Computed values

high quartz (O2Si), -2% biaxial strain in the (0001) plane; DFT-PBEsol; volume: 13.6 Å3/atom; vs lab value: unstrained O2Si (P6222): volume 13.23 Å³/atom (diffraction)
MgO3Zn2 (space group #156), -3% biaxial strain in the (10-10) plane; DFT (LDA); volume: 11.2 Å3/atom
wurtzite CdSe (space group #186); DFT-PBE; volume: 30.2 Å3/atom; vs lab value: volume 28.05 Å³/atom (diffraction)
Ga2InN3 (space group #8), -3% biaxial strain in the (001) plane; PET-OMat-S (machine-learned potential); volume: 12.6 Å3/atom
Cd2ZnSeTe2 (space group P3m1), +1.5% biaxial strain in the (0001) plane; PET-OMAD-S (machine-learned potential); volume: 30.6 Å3/atom
AlTa (space group #166); revPBE; volume: 17.5 Å3/atom
B3Ga3N4P2 (space group #187); rev-vdW-DF2; volume: 15.3 Å3/atom
CsCl-type MoTa; DFT-PBEsol; volume: 16.3 Å3/atom
As2Mn2Sr (space group #164), -1% biaxial strain in the (0001) plane; PET-OMat-S (machine-learned potential) (remark: not the ground state); volume: 20.9 Å3/atom
In2NP (space group R3m); MACE-MPA-0 (machine-learned potential); volume: 20.6 Å3/atom
ordered Cd0.8Zn0.2Te (space group #44); MACE-MPA-0 (machine-learned potential); volume: 35.3 Å3/atom
As6GaIn5 (space group #115), at 1 GPa; DFT-PBEsol; volume: 26.9 Å3/atom
C3Si2Zr (space group #119); DFT-PBEsol; volume: 12.2 Å3/atom
Ag3Sn (space group #221); DFT-r2SCAN; volume: 18.8 Å3/atom; vs lab value: Ag3Sn (Pmmn): volume 18.49 Å³/atom (diffraction)
C5TaZr4 (space group #139), -1.6% uniaxial strain along [100]; DFT-PBEsol; volume: 12.2 Å3/atom
O4PbRu (space group #65); vdW-DF-cx; volume: 12.9 Å3/atom
EuIn2SiGe (space group I4mm); SevenNet-0 (machine-learned potential); volume: 25.1 Å3/atom
SnReO5 (space group I4mm), at 1.5 GPa; PET-OMat-S (machine-learned potential); volume: 17.8 Å3/atom
Sr2CoReO6 (space group I4/m); SevenNet-0 (machine-learned potential) (remark: not the ground state); volume: 12.7 Å3/atom; vs lab value: volume 12.30 Å³/atom (diffraction)
M'-O4TaY (space group #13), +3% biaxial strain in the (100) plane; PET-MAD-S 1.6 (machine-learned potential); volume: 12.7 Å3/atom; vs lab value: unstrained O4TaY (P2/c): volume 12.22 Å³/atom (diffraction)
Ag2CuSn (space group #6), +1.2% uniaxial strain along [010]; DFT-PBE; volume: 17.9 Å3/atom
Pb2SiGe3 (space group Cm); DFT-PBEsol; volume: 27.7 Å3/atom
CrCsF6Pd (space group #74); PBE+U; volume: 17.3 Å3/atom
CdPb2S3 (space group #164); MACE-MPA-0 (machine-learned potential); volume: 24.8 Å3/atom